{"formula": "FeOCl-type zirconium chloronitride", "case": "two-dimensional (2D) nanosheet, 2 layers", "xc": "HSE06+D3(BJ)", "calculated band gap [eV]": 2.93, "experiment": "bulk ZrNCl (R-3m): band gap = 2.5 eV"}
{"formula": "monoclinic SnGeSb4Te8", "sg": "Pm, monoclinic", "case": "neutral Te antisite on the Sb site (TeSb) (site 2 of 4), 28-atom cell, from the pure elements", "xc": "r2SCAN+D3(BJ)", "formation energy [eV]": 0.91}
{"formula": "chalcopyrite copper indium ditelluride", "case": "Ag at the Cu position (AgCu), 1 in 8", "xc": "DFT-HSE06", "substitution energy [eV]": 0.13}
{"formula": "orthorhombic NbWSSe3", "sg": "Pmn21, orthorhombic", "xc": "HSE06+D3(BJ)", "calculated band gap [eV]": 0.00}